DFT results

Q: What does PET-MAD-S 1.6 (machine-learned potential) give for lead germanide (PbGe$_{2}$) in P-3m1?
A: The average volume per atom is 29 Å³ per atom.

Task: estimate the r²SCAN result for wurtzite BeS (-1.5% isotropic strain within the (11-20) plane).
Answer: average volume per atom 14 Å³ per atom

Task: estimate the SevenNet-0 (machine-learned potential) result for copper silicide (Cu$_{5}$Si) in Cmmm.
Answer: average volume per atom 12 Å³ per atom

Experimentally, V2O5 (Pmmn) has a volume of 12.80 Å³/atom (292 K, diffraction).
Q: What does GGA-PBEsol give for vanadium oxide (V$_{2}$O$_{5}$) in P-1?
A: The average volume per atom is 13 Å³ per atom.

When unstrained NiSi (Pnma) is measured, the volume is 12.10 Å³/atom (diffraction).
Q: What does r²SCAN give for MnP-type NiSi in Pnma (uniaxial strain ε = +0.75% along [010])?
A: The average volume per atom is 12 Å³ per atom.

Q: What does r2SCAN+D3(BJ) give for Ga$_{2}$SeS in R3m?
A: The average volume per atom is 23 Å³ per atom.

Q: What does PET-OMat-S (machine-learned potential) give for the Nb-Au-Al compound NbAuAl$_{2}$ in P4/mmm (-2% isotropic strain within the (100) plane)?
A: The average volume per atom is 16 Å³ per atom.

Experiment gives unstrained CaWO4 (I41/a) a volume of 13.03 Å³/atom (diffraction).
Task: estimate the HSE result for calcium tungsten oxide (CaWO$_{4}$) in I4$_{1}$/a (uniaxial strain ε = +3% along [001]).
Answer: average volume per atom 13 Å³ per atom

Task: estimate the HSE result for LiHg$_{2}$BSe$_{4}$ in I-4 (-1.5% isotropic strain within the (001) plane).
Answer: average volume per atom 23 Å³ per atom

Task: estimate the GGA-PBEsol result for Sr$_{2}$NH in P-3m1.
Answer: average volume per atom 19 Å³ per atom

Task: estimate the DFT-LDA result for Al$_{5}$P$_{3}$Bi$_{2}$ in R3m.
Answer: average volume per atom 24 Å³ per atom

Q: What does MS1 give for AlBP$_{2}$ in Pmc2$_{1}$?
A: The average volume per atom is 16 Å³ per atom.

Q: What does r²SCAN give for the Ru-Al compound Ru$_{7}$Al in Fm-3m?
A: The average volume per atom is 14 Å³ per atom.

Q: What does r²SCAN give for Li$_{2}$TlPO$_{4}$ in I-42m?
A: The average volume per atom is 12 Å³ per atom.

Q: What does r²SCAN give for LiAlSe2 in R-3m, #166?
A: The average volume per atom is 19 Å³ per atom.

Q: What does HSE give for the Zr-Ni-Al compound ZrNi$_{6}$Al in P4/mmm?
A: The average volume per atom is 12 Å³ per atom.

In the lab, unstrained Mo (Im-3m) shows a volume of 15.57 Å³/atom (diffraction).
Task: estimate the r²SCAN result for Mo (-0.8% isotropic strain within the (110) plane).
Answer: average volume per atom 15 Å³ per atom

Q: What does LAK give for the Ti-Pt-Cu compound TiPtCu$_{2}$ in P4/mmm?
A: The average volume per atom is 14 Å³ per atom.

Task: estimate the GGA-PBEsol result for RuPtAl2 in P4/mmm.
Answer: average volume per atom 14 Å³ per atom

Task: estimate the LAK result for L12 Mn$_{3}$Ge (+1% isotropic strain within the (001) plane).
Answer: average volume per atom 16 Å³ per atom

Q: What does GGA-PBEsol give for SrH$_{2}$PbO$_{2}$BrCl in Cm?
A: The average volume per atom is 18 Å³ per atom.

Task: estimate the WC result for La2NbAsO8 in I-4m2.
Answer: average volume per atom 16 Å³ per atom

Q: What does r²SCAN give for Fe6Co4NiPd in C2/m (remark: doubtful: it relaxed to a cell whose proportions differ from the given one's by over 8%)?
A: The average volume per atom is 12 Å³ per atom.

As measured, WC (P-6m2) has a volume of 10.32 Å³/atom (diffraction).
Q: What does PET-MAD-S 1.6 (machine-learned potential) give for tungsten carbide (WC) in Cmcm?
A: The average volume per atom is 11 Å³ per atom.

Q: What does r²SCAN give for HfCr2SiC4 in P3m1?
A: The average volume per atom is 12 Å³ per atom.

In experiments on LaFeO3 (Pnma), the volume is 12.11 Å³/atom (diffraction).
Task: estimate the AM05+U result for rhombohedral LaFeO$_{3}$ in R-3c.
Answer: average volume per atom 12 Å³ per atom

Task: estimate the HISS result for NbTi$_{3}$C$_{2}$Si$_{2}$ in Pmm2.
Answer: average volume per atom 14 Å³ per atom

Q: What does r2SCAN+SOC give for Rb$_{2}$BiSbO$_{4}$ in C2 (uniaxial strain ε = +3% along [100])?
A: The average volume per atom is 21 Å³ per atom.

Q: What does r2SCAN0 give for tin sulfide (SnS$_{2}$) in I4/mcm?
A: The average volume per atom is 22 Å³ per atom.

Q: What does r²SCAN give for O8SSeTe2 in Cm, No. 8 (ε_biax = +3% in the (010) plane)?
A: The average volume per atom is 16 Å³ per atom.

Task: estimate the r2SCAN+rVV10 result for 2H-VSe$_{2}$ in P6$_{3}$/mmc.
Answer: average volume per atom 21 Å³ per atom

Task: estimate the r²SCAN result for CsYTlInI6 in R3.
Answer: average volume per atom 50 Å³ per atom